Simulation summary

[PET-OMat-S (machine-learned potential)] Pb4SSe3 [P4/mmm]: V/N = 29.3 Å^3/atom
[r2SCAN meta-GGA] MgScPt [Cmcm]: V/N = 18.6 Å^3/atom
[rVV10] Hf2ZrS4Se2 [P3m1]: V/N = 23.8 Å^3/atom
[DFT (PBEsol)] SrAg2GeSi [Fmm2]: V/N = 20.2 Å^3/atom
[DFT-LDA] KCuC2 [P4/mmm]: V/N = 20.7 Å^3/atom; vs observed: KCuC2 (P42/mmc): volume 22.92 Å³/atom (diffraction)
[r2SCAN meta-GGA] RbCsSc2Se4 [P-6m2]: V/N = 28.4 Å^3/atom
[DFT-LDA] Ta2W2Cu [I4/mmm]: V/N = 15.4 Å^3/atom
[vdW-DF-C09] ZnAl2SeTe3 [P1], -0.75% uniaxial strain along [001]: V/N = 28.7 Å^3/atom
[r2SCAN meta-GGA] Ga2Al3P3As2 [Imm2], at 3 GPa: V/N = 20.6 Å^3/atom
[r2SCAN+SOC] Ir3In2Al [P4/mmm]: V/N = 15.7 Å^3/atom
[AM05] LaPd2Al [P63/mmc]: V/N = 20.1 Å^3/atom
[DFT-LDA] Ga4SnSb2Se [I-42m]: V/N = 26.8 Å^3/atom
[PET-OMAD-S (machine-learned potential)] HgPbS2 [P-4m2], at 2 GPa: V/N = 28.5 Å^3/atom
[DFT-LDA] Na2SrPbBr6 [R3]: V/N = 30.9 Å^3/atom
[PET-OMAD-S (machine-learned potential)] BaSrTe2 [P4/mmm], at 2 GPa: V/N = 37.1 Å^3/atom
[PET-MAD-S 1.6 (machine-learned potential)] Ir3In [Pm-3m]: V/N = 15.5 Å^3/atom
[PET-OMAD-S (machine-learned potential)] Zn5S4Te [P3m1]: V/N = 20.9 Å^3/atom
[r2SCAN meta-GGA] PdSi [P4/nmm]: V/N = 14.2 Å^3/atom; vs observed: PdSi (Pnma): volume 14.65 Å³/atom (diffraction)
[r2SCAN meta-GGA] SrCuAs [P63/mmc]: V/N = 22.3 Å^3/atom
[HSE06 hybrid DFT] TiRh3 [Pm-3m], +3% [001] uniaxial strain: V/N = 13.9 Å^3/atom; vs observed: unstrained TiRh3 (Pm-3m): volume 13.96 Å³/atom (diffraction)
[r2SCAN meta-GGA] Cs4AuHCl2 [P2/m], +0.5% [010] uniaxial strain: V/N = 42.6 Å^3/atom
[vdW-DF3-opt2] TiVW2N2 [Imm2]: V/N = 11.5 Å^3/atom
[optB88-vdW] K2AuCl4 [P4/mmm]: V/N = 28.8 Å^3/atom
[HSEsol] PdAuIn4 [P4/mmm]: V/N = 21.9 Å^3/atom